Calculated properties

DFT-PBEsol predicts that P incorporated on the N sublattice (next to 3 Al and 1 Ga) in GaAlN₂ (space group P3m1) (1 in 18) has an a of 3.186 Å, a length of lattice vector c of 5.163 Å, an average distance from the dopant site to its 4 nearest neighbors of 2.212 Å and a relative change in volume per atom of 3.891 %. DFT-PBE gives CdZnS₂ (space group P3m1) an a of 4.011 Å and a length of lattice vector c of 6.635 Å. DFT (r2SCAN) gives SrCuP (space group P6₃/mmc) an a of 4.106 Å and a length of lattice vector c of 8.518 Å. In the lab, it shows a = 4.146, c = 8.376 Å (X-ray diffraction). DFT (r2SCAN) predicts that alpha-PbO2-type SnO2 (space group Pbcn) has an a of 4.732 Å, a lattice constant b of 5.743 Å and a length of lattice vector c of 5.238 Å. Measurements on it find a = 4.714, b = 5.727, c = 5.214 Å (powder, X-ray diffraction, on the paper's own axes). DFT-PBEsol predicts that Sb substituting for Si (site 5 of 8) in SnGe3Si8 (space group P3m1) (1 in 24) has an a of 3.957 Å, a length of lattice vector c of 19.60 Å, an average distance from the dopant site to its 4 nearest neighbors of 2.623 Å and a relative change in volume per atom of 1.846 %. DFT (LDA) predicts that FeCo₂Pt (space group C2/m) has an a of 8.326 Å, a lattice constant b of 2.580 Å, a length of lattice vector c of 4.397 Å, a D_calc of 13.21 g cm⁻³, a mean NN distance of 2.474 Å and a ∠(a, c) of the conventional cell of 101.0 degrees. DFT-PBE predicts that bismuth indate (space group Pnma) has an a of 6.090 Å, a lattice constant b of 8.202 Å, a length of lattice vector c of 5.666 Å, a D_calc of 8.726 g cm⁻³, a mean NN distance of 2.207 Å and a minimum distance between any two atoms of 2.205 Å. Experiment gives it a = 5.955, b = 8.386, c = 5.602 Å (diffraction, on the paper's own axes). DFT-PBE gives Sc incorporated on the Zr sublattice in HfZrNbN₃ (space group C2) (1 in 5) an a of 5.515 Å, a lattice constant b of 9.617 Å, a length of lattice vector c of 3.194 Å, an average distance from the dopant site to its 6 nearest neighbors of 2.242 Å and a relative change in volume per atom of -0.531 %.